Calculated properties

kesterite ZnCu2GeS4 | HSE06+D3 | calculated bandgap 2.16 eV; vs experimental value: band gap = 2.07 eV (300 K, optical transmission)
AgCaAsO4 in Cmcm, No. 63 | G0W0 with spin-orbit coupling | calculated bandgap 3.67 eV
Sn2Be2As3P in C2, No. 5 | G0W0 with spin-orbit coupling | calculated bandgap 1.49 eV
Ga3AlP4 in I-42m | HSE06 | calculated bandgap 2.28 eV